Q: What does GGA-PBE give for a two-dimensional structure of SnPtS₄ (+0.5% biaxial strain in its plane)?
A: The mean nearest-neighbour distance is 2.443 Å, the thickness d from the bottommost to the topmost atom is 2.795 Å, the min. S–1NN distance is 2.411 Å and the longest S–neighbour distance in the first coordination sphere is 2.592 Å.

Task: estimate the GGA-PBEsol result for Sn₂Ge₃Te₅ [C2/m] (+1.5% biaxial strain in the (001) plane, other dimensions held).
Answer: mean nearest-neighbour distance 2.997 Å, min. Ge–1NN distance 2.956 Å and longest Ge–neighbour distance in the first coordination sphere 3.055 Å

Task: estimate the WC result for CuBiO₂ [R3̄m] (on the lattice of NaBiO2).
Answer: computed band gap 0.00 eV

Task: estimate the GGA-PBE result for cubic Y₂O₃ [Ia3̄] (-1.5% biaxial strain in the (001) plane, other dimensions held).
Answer: strain energy 7.094 meV/atom and half-trace of the in-plane stress tensor (compression negative) -4.965 GPa

Q: What does r²SCAN give for HfRhGe [P6̄2m] (at 2 GPa)?
A: The volume change is -1.003 %.

Task: estimate the GGA-PBE result for MgCd₃Zn₂S₆ [P3m1] (+1.5% uniaxial strain along [1-100]).
Answer: strain energy 0.915 meV/atom and σ (uniaxial, tension positive) 0.896 GPa

Q: What does r2SCAN+D3(BJ) give for In₅Ga₃Se₈ [P3m1]?
A: The CBM effective mass is 0.13 m_0.

Task: estimate the GGA-PBE result for PtAu₂ [Cmcm].
Answer: D_calc 19.11 g cm⁻³, mean nearest-neighbour distance 2.856 Å, unit cell dimension a 4.129 Å, b-axis lattice constant 12.10 Å, c lattice constant 4.098 Å and average distance from the Pt site to its 12 nearest neighbors 2.885 Å

Q: What does GGA-PBEsol give for HfTiSi₂ [P2₁/m] (+1% biaxial strain in the (100) plane)?
A: The electronic density of states near the Fermi level (within about 0.2 eV) is 0.286 states/eV per atom, the strain energy is 3.206 meV/atom and the half-trace of the in-plane stress tensor (compression negative) is 3.117 GPa.

Task: estimate the DFT-LDA result for ZnSiSb₂ [P3m1] (+2.4% uniaxial strain along [0001]).
Answer: volume 27.4 Å3/atom

Q: What does MACE-MPA-0 (machine-learned potential) give for Gd2CuO4 [I4/mmm] (-1.5% biaxial strain in the (001) plane)?
A: The volume is 12.8 Å3/atom.
When unstrained Gd2CuO4 (I4/mmm) is measured, the volume is 12.75 Å³/atom (diffraction).

Task: estimate the GFN1-xTB (tight binding) result for beta-Sn [I4₁/amd] (+1% biaxial strain in the (001) plane).
Answer: lowest q = 0 optical phonon frequency ν_opt (minus sign if imaginary) -53.76 cm^-1

Q: What does PET-MAD-S 1.6 (machine-learned potential) give for Lu₆ZnGeC₂ [P4/mmm]?
A: The Hill-averaged shear modulus GH is 70.44 GPa, the E_Hill is 172.3 GPa, the C11 is 214.1 GPa, the C12 is 49.29 GPa, the C13 is 47.64 GPa and the C33 is 216.8 GPa.

Task: estimate the mBJ result for KLaHfO₄ [P4/nmm] (on the lattice of KLaTiO4).
Answer: CBM effective mass 2.23 m_0

Q: What does GLLB-SC give for a two-dimensional structure of AlSe (+1.5% uniaxial strain along a shortest lattice vector, other dimensions held)?
A: The directional harmonic mean hole mass ⟨1/mh*⟩⁻¹ is 0.785 m_0.

Task: estimate the PBE+D3(BJ) result for YTaSe₂Te₂ [P6̄m2].
Answer: volume 26.2 Å3/atom

Task: estimate the r2SCAN+rVV10 result for FeCo₃PdNi₃ [P4̄m2] (+2.4% uniaxial strain along [001]).
Answer: magnetic moment per atom 1.34 μ_B/atom

Q: What does SevenNet-0 (machine-learned potential) give for FeNi₃B₄ [Cm]?
A: The Hill-averaged shear modulus GH is 64.46 GPa, the E_Hill is 178.5 GPa, the Poisson's ratio (Voigt–Reuss–Hill average) is 0.384, the longitudinal wave speed cL in a polycrystal is 6.955 km/s, the transverse sound velocity vt of the polycrystalline aggregate is 3.014 km/s and the Debye temperature from elastic constants is 505.8 K.

Q: What does r²SCAN give for In₂Ga₃Al₃N₈ [Pm] (Pm order with 53% unlike pairs)?
A: The computed minimum vertical band gap is 1.490 eV.

Q: What does rSCAN give for TaNb₃ [Fm3̄m]?
A: The computed band gap is 0.00 eV.

Task: estimate the HSE03 result for a two-dimensional structure of WSe₂ (on the lattice of WS2).
Answer: E_vac − E_VBM 5.26 eV

Task: estimate the GGA-PBE result for bridgmanite (MgSiO3) [Pnma].
Answer: ΔEf -2.58 eV atom⁻¹
As measured, MgSiO3 (Pnma) has a formation enthalpy of -1457 kJ/mol (Mg-perovskite, 298 K).

Task: estimate the GGA-PBEsol result for Li₂TiO₃ [Immm].
Answer: Debye temperature from elastic constants 841.3 K

Task: estimate the GGA-PBEsol result for TlMnF₃ [Pm3̄m] (remark: not the ground state).
Answer: volume 15.2 Å3/atom